compound; space group; case; theory; remark; result; experiment
Ca2In; Cmcm, #63; under an applied pressure of 4.5 GPa; LDA; doubtful: the cell's symmetry or starting geometry may have kept it from a lower structure; DOS near EF (about ±0.2 eV) 0.703 states/eV per atom; -
GeHg3O4; P1, #1; -; rev-vdW-DF2; doubtful; mh* (harmonic average over directions) 1.150 m_e; -
In2Si; Fm-3m, #225; -; PET-OMat-S (machine-learned potential); -; lowest zone-center optical phonon frequency (negative if imaginary) 99.87 cm⁻¹; -
Ca2LuO6Sb; C2/m, #12; -; GGA-PBEsol; -; "absorption edge at α = 10 μm⁻¹ 4.337 eV; reflectance (589 nm) 12.86 %; optical constant n at 589 nm 2.118; optical extinction coefficient at a wavelength of 589 nm 0.000; optical constant n at 193 nm 2.811; optical extinction coefficient at a wavelength of 193 nm 0.879"; -
C8H6N2O2S4; P-1, #2; under an applied pressure of 2 GPa; r2SCANh; -; calculated band-gap energy 1.59 eV; -
ordered Mg2Si0.5Ge0.5O4; F-43m, #216; biaxial ε∥ = -0.75%, (001) plane; HSE06; -; volume 9.6 Å³/atom; -
BeCd5S3Te3; Cm, #8; -; MACE-MPA-0 (machine-learned potential); without LO-TO splitting; ω_max(Γ) 418 cm⁻¹; -
Zn4As3P5; P1; -; HSE06; -; calculated direct band gap 2.458 eV; -
C9H6AuClN3PS3; P-1, #2; -; BLYP+D3(BJ); -; calculated direct band gap 3.119 eV; -
Ca2N3Nb; C2/c, #15; lattice fixed to that of Sr2NbN3; HSE06; -; calculated direct band gap 3.329 eV; -
TlLiZnS2; I-4m2; -; r²SCAN; -; Debye temperature from elastic constants 197.3 K; -
Co2FeNb3Ti6; Cmmm, #65; -; mBEEF; -; "DOS near EF (about ±0.4 eV) 0.834 states/eV per atom; spin polarization around the Fermi energy 2.52 %; maximum local spin moment 1.230 μB"; -
GaNiTa; F-43m, #216; -; SevenNet-l3i5 (machine-learned potential); -; bulk modulus B 172 GPa; -
barium iron tantalate; P4/mmm, #123; P4/mmm chemical order, 33% hetero-pairs; r²SCAN; -; magnetization M 0.47 μ_B/atom; -
AsFS; P2_1, #4; -; r2SCAN+D3(BJ); -; E_f -1.08 eV atom⁻¹; -
Pt2PdNiSi4; Pm; -; r²SCAN; -; E_f -0.59 eV atom⁻¹; -
C6H8In2O4; P-1, #2; -; r2SCAN+D3(BJ); -; E_f -0.54 eV atom⁻¹; -
CoNi3Se4; P-43m, #215; biaxial ε∥ = -1.5%, (110) plane; LDA; -; volume 16.6 Å³/atom; -
Ca2MgSe7Si2; P-42_1m, #113; -; DD-PBE0; -; calculated band-gap energy 3.45 eV; -
boron monophosphide; P6_3/mmc, #194; biaxial ε∥ = -1.5%, (0001) plane; rev-vdW-DF2; -; calculated direct band gap 0.793 eV; BP (F-43m): smallest direct gap 4.25 eV (film, photo- and electroreflectance)
Mo3V; Cmcm; -; r²SCAN; -; "mass density 9.328 g/cm^3; average nearest-neighbor distance 2.675 Å; cell length a 8.772 Å; unit-cell edge length b 8.828 Å; unit cell dimension c 3.115 Å; ⟨dNN⟩ (Mo site, 14-fold coordination) 2.877 Å"; -
CuRu5W2; Amm2, #38; -; GGA-PBEsol; -; Debye temperature from elastic constants 459.0 K; -
Cu2Hf3PdZn3; P-62m, #189; -; WC; doubtful: it includes the strain energy of another functional's geometry; E_f -0.33 eV atom⁻¹; -
trizinc diantimonide; P-3m1, #164; -; MACE-MPA-0 (machine-learned potential); -; E_f 0.04 eV atom⁻¹; Zn3Sb2 (phase not stated): formation enthalpy -30.5 kJ/mol (298 K)
N5Nb2Ti3; P-6m2, #187; lattice fixed to that of Nb2Mo3N5; GGA-PBEsol; -; magnetization M 0.13 μ_B/atom; -
V6Ni3Pt; Amm2; at 8 GPa; r²SCAN; -; volume 12.1 Å³/atom; -
Fe6GaSi; R-3m, #166; -; r²SCAN; -; "DOS near EF (about ±0.2 eV) 0.783 states/eV per atom; spin polarization around the Fermi energy -52.54 %; maximum local spin moment 2.598 μB"; -
RuSi2Ti2; P4/mbm, #127; -; HSE06; -; calculated band-gap energy 0.00 eV; -
ordered Si0.5Sn0.5; Fm-3m, #225; -; r²SCAN; -; "DOS near EF (about ±0.2 eV) 0.512 states/eV per atom; mean magnitude of the group velocity on the Fermi surface 12.93 10⁵ m/s; energy per atom referenced to the P3m1 structure 285.5 meV atom⁻¹"; -
CsCl-type RhIn; Pm-3m; +1% biaxial strain in the (110) plane; SevenNet-0 (machine-learned potential); -; volume 17.2 Å³/atom; unstrained RhIn (Pm-3m): volume 16.32 Å³/atom (diffraction)
CoSiTi; Pnma, #62; under an applied pressure of 4 GPa; r²SCAN; -; "maximum distance from Si to its first-shell neighbors 2.604 Å; volumetric strain -1.953 %"; -
monoclinic Cu2S3Si; -; biaxial ε∥ = +3%, (001) plane; HSE06; -; "cell length a 6.541 Å; unit-cell edge length b 11.57 Å; unit cell dimension c 6.221 Å; mass density 3.739 g/cm^3; average nearest-neighbor distance 2.196 Å; minimum first-shell distance around Cu 2.305 Å"; "Cu2S3Si (low-temperature form, Cc): a = 5.29, c = 10.156 Å (298 K, on the paper's own axes); unstrained Cu2S3Si (low-temperature, Cc): density 3.63 g/cm³"